Computed values

Q: What does DD-r2SCANH with spin-orbit coupling give for CuCd<sub>2</sub>InSe<sub>4</sub> (I-42m)?
A: The calculated VBM–CBM gap is 0.94 eV.
Experimentally, CuCd2InSe4 (alloy, F-43m) has a band gap of 1.05 eV.

Task: estimate the r2SCAN meta-GGA result for KSrSc<sub>6</sub>Au<sub>8</sub>Ge<sub>8</sub> (P3m1).
Answer: heat of formation -0.72 eV per atom

Task: estimate the r2SCAN+rVV10 result for Na<sub>3</sub>Zn<sub>4</sub>InF<sub>12</sub> (Pm).
Answer: calculated density 4.64 g/cm^3, formation energy with respect to competing phases 36 meV atom⁻¹ and E<sub>coh</sub> per atom 3.82 eV per atom

Task: estimate the DFT (PBEsol) result for ScNi<sub>4</sub>Sn (F-43m).
Answer: calculated density 8.39 g/cm^3 and DOS at the Fermi level 0.79 per eV per atom

Task: estimate the r2SCAN meta-GGA result for a (101) slab of CuInSi<sub>2</sub>P<sub>4</sub> (I-4) (remark: may be polar).
Answer: surface energy γ 1.01 J/m²

Task: estimate the r2SCAN+rVV10 result for MgRhSb (Pnma).
Answer: calculated density 7.38 g/cm^3, formation energy with respect to competing phases 100 meV atom⁻¹, E<sub>coh</sub> per atom 3.97 eV per atom and DOS at the Fermi level 0.35 per eV per atom

Task: estimate the r2SCAN meta-GGA result for a neutral Zn vacancy in Li16Zn8Al16Se37S2 (P1).
Answer: change in total cell magnetization due to one vacancy 0.00 μB

Task: estimate the r2SCAN meta-GGA result for RbZn<sub>2</sub>VMoO<sub>8</sub> (R3).
Answer: average volume per atom 14.8 Å³/atom

Task: estimate the r2SCAN+rVV10 result for the (100) surface of NdBCTe (Cmce).
Answer: surface energy γ 0.20 J/m²

Task: estimate the r2SCAN meta-GGA result for CoNi<sub>3</sub>Pt<sub>2</sub> (C2/m).
Answer: site magnetic moment (max.) 2.14 μB, saturation magnetization 0.79 T, absolute DOS spin polarization at E<sub>F</sub> 66 % and FM stabilisation energy against the most favourable competing order 34 meV per magnetic atom

Task: estimate the r2SCAN meta-GGA result for Ir6O (P-3m1).
Answer: shear modulus μ 76 GPa and Young's modulus (Y) 211 GPa

Task: estimate the r2SCAN+U result for Ni<sub>16</sub>Si<sub>7</sub>PoO<sub>32</sub> (Cm).
Answer: calculated density 5.63 g/cm^3 and formation energy with respect to competing phases 65 meV atom⁻¹

Q: What does r2SCAN meta-GGA give for BaRuSi (P4/nmm)?
A: The magnetic moment is 0.00 Bohr magnetons per atom.

Q: What does r2SCAN meta-GGA give for Mg<sub>2</sub>ZnN<sub>2</sub> (P6<sub>3</sub>/mmc)?
A: The calculated density is 3.44 g/cm^3, the formation energy with respect to competing phases is 18 meV atom⁻¹ and the E<sub>coh</sub> per atom is 3.55 eV per atom.

Q: What does r2SCAN+rVV10 give for KHf<sub>2</sub>GeTe<sub>2</sub> (P6<sub>3</sub>/mmc)?
A: The incompressibility is 58 GPa.

Task: estimate the r2SCAN+rVV10 result for Bi<sub>2</sub>Se (P-3m1).
Answer: heat of formation -0.24 eV per atom